DFT results

* D019 Al$_{3}$Y: DFT-PBEsol average volume per atom 19.2 Å³/atom
* SrAl2O4 (P21), on the r2SCAN structure: evGW0 calculated VBM–CBM gap 7.67 eV; vs measured: band gap = 6.5 eV
* rock-salt NaBr (Fm-3m), on the r2SCAN+rVV10 structure: DFT-HSE06 (remark: on the structure from r²SCAN+rVV10, of the electrons alone, at long wavelengths) n 1.66, refractive index anisotropy (Δn) 0.000; vs measured: refractive index = 1.609 (at 5000 nm)
* marcasite-type OsP2 (Pnnm): OFR2 average volume per atom 14.7 Å³/atom; vs measured: volume = 14.45 Å³/atom (120 K, diffraction)
* CdCl2-type NiI$_{2}$: HSE06+D3 spin magnetic moment of Ni 1.52 Bohr magnetons; vs measured: ordered moment = 1.6 μB (for Ni, 4.2 K, neutron diffraction)
* monoclinic Pb$_{5}$S$_{2}$I$_{6}$ (No. 12): r2SCAN+rVV10 calculated smallest direct band-gap energy E$_{g}$,dir 2.09 eV; vs measured: optical gap = 2.0 eV (approximate value, reflection spectra)
* monoclinic Ta$_{2}$Ca$_{2}$O$_{7}$ (No. 5): PBE+D3 (remark: of the electrons alone, at long wavelengths) n 2.16, refractive index anisotropy (Δn) 0.0124
* full-Heusler TiRu$_{2}$Si: DFT-r2SCAN cohesive energy per atom 6.45 eV/atom
* cubic MnKCs$_{2}$F$_{6}$ (No. 225): vdW-DF3-opt2 average volume per atom 18.2 Å³/atom
* tetragonal Tl$_{6}$SeI$_{4}$ (No. 128): r2SCAN-L E$_{form}$ -0.70 eV/atom; vs measured: formation enthalpy = -609.7 kJ/mol (298 K, EMF)
* B2 CsI: revPBE+D3 shear modulus of a randomly oriented polycrystal 6.74 GPa, E (polycrystalline average) 16.6 GPa, polycrystalline Poisson's ratio ν 0.230, C11 21.5 GPa, C12 4.6 GPa, C13 4.6 GPa; vs measured: shear modulus = 7.1 GPa (cubic, 293 K, polycrystalline average calculated from single-crystal elastic data), Young's modulus = 18 GPa (cubic, polycrystal, 293 K), Poisson's ratio = 0.258 (CsCl type, 298 K, Hill average of measured single-crystal constants, ultrasonic pulse), C11 = 24.5 GPa (single crystal, 293 K, ultrasonic), C12 = 6.5 GPa (CsCl type)
* tetragonal Sn$_{2}$RbBr$_{5}$ (No. 140), lattice parameters and atomic positions from r2SCAN+rVV10: HISS calculated smallest direct band-gap energy E$_{g}$,dir 3.54 eV; vs measured: optical gap = 3.2 eV (powder, optical spectroscopy)
* Ba2YGaTe5 (Cmc21): B3LYP calculated VBM–CBM gap 1.55 eV; vs measured: band gap = 1.08 eV (powder, diffuse reflectance)
* tetragonal Ti$_{2}$Na$_{2}$As$_{2}$O (No. 139): r2SCAN+D4 spin magnetic moment of Ti 0.48 Bohr magnetons
* triclinic NbI$_{5}$ (No. 2), lattice parameters and atomic positions from r2SCAN+rVV10: r2SCAN0 calculated VBM–CBM gap 2.09 eV; vs measured: NbI5 (phase not stated): band gap = 1.0 eV
* calcite-type VBO3 (R-3c): DFT-r2SCAN E$_{form}$ -2.65 eV/atom
* triclinic CuSO$_{4}$·5H$_{2}$O (No. 2): revPBE+D3 magnetic moment 0.05 μ_B/atom
* perovskite KCoF3 (Pm-3m): DFT (LDA) (remark: without LO-TO splitting) top zone-centre optical mode 486 1/cm; vs measured: highest zone-centre phonon = 422.9 cm⁻¹ (infrared reflectivity fit)
* rock-salt LiCl (Fm-3m): vdW-DF3-opt2 (remark: without LO-TO splitting) top zone-centre optical mode 204 1/cm; vs measured: LiCl (Fm-3m): highest zone-centre phonon = 201 cm⁻¹ (film, far-infrared transmission)
* hardystonite (ZnCa$_{2}$Si$_{2}$O$_{7}$): PBE0 ε(0) 11.6; vs measured: static permittivity = 11 (polycrystal, microwave measurement)
* orthorhombic CsSCN (No. 62): BLYP (remark: it relaxed far from the starting structure) E$_{form}$ -0.52 eV/atom; vs measured: formation enthalpy = -50 kcal/mol (298 K, thiocyanate)
* Th3P4-type La$_{3}$S$_{4}$: MS2 lattice parameter a 8.698 angstrom; vs measured: a = 8.72 Å
* body-centered cubic Ba: DFT (LDA) average volume per atom 53.8 Å³/atom; vs measured: volume = 63.44 Å³/atom (300 K, diffraction)
* GaInO$_{3}$ II: r2SCAN0 lattice parameter a 3.294 angstrom, c 11.957 angstrom; vs measured: a = 3.31, c = 12.039 Å (database record of J. Inorg. Nucl. Chem. 30)
* orthorhombic MnTbO$_{3}$ (No. 62): MS2 (remark: 4f moments left out) spin magnetic moment of Mn 3.04 Bohr magnetons; vs measured: ordered moment = 3.9 μB (single crystal, for Mn, 15 K, neutron diffraction)
* L12-ordered Pt$_{3}$Cr: HSEsol E$_{form}$ -0.34 eV/atom
* orthorhombic CdEuGeS$_{4}$ (No. 40): BEEF-vdW E$_{form}$ -1.00 eV/atom
* witherite (BaCO$_{3}$): HSEsol lattice parameter a 6.357 angstrom, unit-cell edge length b 5.268 angstrom, c 8.847 angstrom; vs measured: a = 6.434, b = 5.315, c = 8.904 Å (diffraction, on the paper's own axes)
* rhombohedral Sb2Te3 (R-3m), on the r2SCAN+rVV10 structure: DFT-HSE06 calculated VBM–CBM gap 0.43 eV; vs measured: band gap = 0.28 eV
* Ba2TiGe2O8 (Cmm2), on the r2SCAN+rVV10 structure: DFT-r2SCAN (remark: of the electrons alone, at long wavelengths) n 1.82, refractive index anisotropy (Δn) 0.0348
* MnSn2 (I4/mcm): r2SCAN+rVV10 E$_{form}$ -0.04 eV/atom; vs measured: formation enthalpy = -27.4 kJ/mol (tetragonal, 298 K)
* 1T-TiSe$_{2}$: DFT-HSE06 average volume per atom 24.4 Å³/atom; vs measured: volume = 21.80 Å³/atom (diffraction)